Computed values

Calculations on PtSnS4 (C2/m) (+3% equibiaxial strain in (001)) with LDA yield a hole mass (harmonic mean over directions) of 0.720 m_e.

Calculations on Al3YLa2O9 (Cmmm) (+1.6% equibiaxial strain in (001)) with GGA-PBEsol yield a hole mass (harmonic mean over directions) of 0.847 m_e, an energy relative to the unstrained cell of 6.281 meV/atom and a mean in-plane stress, positive in tension of 6.124 GPa.

With GGA-PBEsol, we obtain for Y3GeN3O2 (Fmm2) (+1.5% equibiaxial strain in (001)) a hole mass (harmonic mean over directions) of 0.969 m_e, an energy relative to the unstrained cell of 5.288 meV/atom and a mean in-plane stress, positive in tension of 4.658 GPa.

With PBE+rVV10L, we obtain for TiSnS4 (P3m1) (at 1 GPa) (remark: doubtful: the gap is so narrow that the bands may be inverted) a hole mass (harmonic mean over directions) of 0.662 m_e.

With PBEsol+U, we obtain for ZrTiO4 (Pc) (on the lattice of HfZrO4) (remark: doubtful) a hole mass (harmonic mean over directions) of 2.540 m_e.

Calculations on a 2D slab of Sb2SeTe2 (uniaxial Δa/a0 = +1.5% at fixed transverse dimensions, with a the shortest lattice vector) with r²SCAN (remark: doubtful) yield a hole mass (harmonic mean over directions) of 0.495 m_e.

With PBE+D3(BJ), we obtain for AlGa2In2P5 (R3m) (external pressure of 1.5 GPa) a hole mass (harmonic mean over directions) of 0.227 m_e.

With PW91, we obtain for Sr2CP2Cl2 (C2/m) (-3% equibiaxial strain in (001)) a hole mass (harmonic mean over directions) of 0.920 m_e, an energy relative to the unstrained cell of 5.489 meV/atom and a mean in-plane stress, positive in tension of -0.999 GPa.

Calculations on Mn2SrBaO6 (P-6m2) with GGA-PBE (remark: not the ground state; doubtful: the gap is so narrow that the bands may be inverted) yield a hole mass (harmonic mean over directions) of 3.015 m_e.

With rev-vdW-DF2, we obtain for SnGeSeTe (Pm) (strained +3.6% in shear between [100] and [010]) a hole mass (harmonic mean over directions) of 0.358 m_e, an energy relative to the unstrained cell of 4.129 meV/atom and a shear stress of 1.321 GPa.

Calculations on Mo2SSe2Te (Cm) (under uniaxial strain of +2.4% in the [001] direction) with PBE+D3(BJ) yield a hole mass (harmonic mean over directions) of 0.956 m_e, an energy relative to the unstrained cell of 5.765 meV/atom and a uniaxial stress, positive in tension of 3.864 GPa.

Calculations on ordered Mg0.6Zn0.4O (R-3m) (external pressure of 8 GPa) with GGA-PBEsol yield a hole mass (harmonic mean over directions) of 1.137 m_e.

With r²SCAN, we obtain for AlGa2AsSb2 (P3m1) a hole mass (harmonic mean over directions) of 0.121 m_e, a shear modulus (Hill average) of 37.66 GPa, a Young's modulus (Hill average) of 93.36 GPa, an elastic constant C11 of 116.6 GPa and an elastic constant C12 of 34.74 GPa.

With r²SCAN, we obtain for half-Heusler NiHfSi (-3% equibiaxial strain in (001)) a hole mass (harmonic mean over directions) of 0.581 m_e.

Calculations on TlYBr4 (Cmmm) with LDA yield a hole mass (harmonic mean over directions) of 0.529 m_e.

With r²SCAN, we obtain for BiSbTe3 (C2) a hole mass (harmonic mean over directions) of 0.444 m_e. When BiSbTe3 (R-3m) is measured, the hole mass is 0.14 m_e (single crystal, cyclotron mass, field normal to sample surface, p-type metallic sample, Shubnikov-de Haas oscillations).

Calculations on ordered Ca0.5Sr0.5O2 (I422) with r²SCAN yield a hole mass (harmonic mean over directions) of 1.191 m_e.

Calculations on SnZrSrBaO6 (F-43m) with GGA-PBEsol (remark: doubtful) yield a hole mass (harmonic mean over directions) of 1.157 m_e.

With LDA, we obtain for Al5ScN6 (P3m1) (remark: doubtful) a hole mass (harmonic mean over directions) of 1.385 m_e.

With GGA-PBEsol, we obtain for Al3In2P2As3 (Imm2) (using the Ga2Al3P2As3 cell parameters) a hole mass (harmonic mean over directions) of 0.234 m_e.

With GFN1-xTB (tight binding), we obtain for PbSi5N8 (R-3m) (remark: doubtful) a hole mass (harmonic mean over directions) of 2.637 m_e.

Calculations on In8Te2Se3S3 (Pm) with PBE+D3(BJ) yield a hole mass (harmonic mean over directions) of 0.171 m_e.

With WC, we obtain for lithium aluminum disulfide (P3m1) (remark: doubtful) a hole mass (harmonic mean over directions) of 0.907 m_e.

With GLLB-SC, we obtain for cubic cesium lead tribromide (Pm-3m) (under uniaxial strain of -0.8% in the [111] direction) a hole mass (harmonic mean over directions) of 0.200 m_e. Experimentally, unstrained CsPbBr3 (Pnma) has a hole mass of 0.26 m_e (angle-resolved photoelectron spectroscopy).